Computed values

Sc4C3 (I-43d); r²SCAN+rVV10; bulk modulus K 122 GPa; vs measured: bulk modulus = 157 GPa
Ti5Os (C2/m); DFT-r2SCAN; ratio of the two largest principal plasma energies (smaller/larger) 0.87; total solar absorptance of a smooth, flat surface 44 %; T_vis (daylight, 10 nm thick film) 19 %; Q_LSP (−ε′/ε″) at 633 nm 0.00; reflectance R at λ = 633 nm 51 %; polarization contrast in reflectance at 633 nm 3 points
Sc3AsTe2 (C2/m); r²SCAN+rVV10; formation enthalpy -1.5 eV per atom
MgTi4N5 (Immm); DFT-r2SCAN; minimum over directions of the r2SCAN phonon-limited resistivity ρ at 300 K 27.77 uOhm cm
La4N3F (Cmmm); isotropic Eliashberg theory in r²SCAN; isotropic Eliashberg Tc 1.5 K
K3Tb(PO4)2 (P21/m), (100) surface; DFT-r2SCAN; surface energy σ 0.4 J m⁻²
LaSb3S6 (P21/m); phonons at Γ and the response to a field (r²SCAN+rVV10); relative permittivity εr (static, AMSET input) 43.7; effective polar optical phonon energy 23 meV
La2Pt8As (Amm2); DFT-r2SCAN; bulk modulus K 170 GPa
CuInSiSe4 (I-4); HSE06 with spin-orbit coupling where it matters, at 300 K; hole density-of-states effective mass (HSE06) 0.57 m0
Zn3SeS2 (Cc); Boltzmann equation in the hybrid HSE06; ratio of maximum to minimum directional lattice thermal conductivity at 300 K from the Boltzmann transport equation with HSE06 1.16; lattice thermal conductivity along the least conductive direction at 300 K (BTE, HSE06) 16.46 W m⁻¹ K⁻¹; average frequency-normalised phonon broadening at 300 K at the HSE06 level 1.5 %; directionally averaged HSE06 κL at 300 K 17.8 W m⁻¹ K⁻¹
TiV4W (F-43m); the bands' velocities (r²SCAN, with PBEsol's spin-orbit correction); unscreened plasma frequency ωp from the r²SCAN functional 2.99 eV
LiCaPb (P-6m2); DFT-r2SCAN; atomic volume 26 Å³ per atom; vs measured: volume = 25.73 Å³/atom (293 K, diffraction)
PbAl2O4 (Ama2); DFT-r2SCAN; magnetic moment 0.0 μ_B/atom
CsTeSe3 (P21/c); r²SCAN+rVV10; formation enthalpy -0.6 eV per atom
(100)-oriented crednerite CuMnO2 surface; DFT-r2SCAN; surface energy σ 0.4 J m⁻²
SrFeO4 (I4_1/a); DFT-r2SCAN; atomic volume 14 Å³ per atom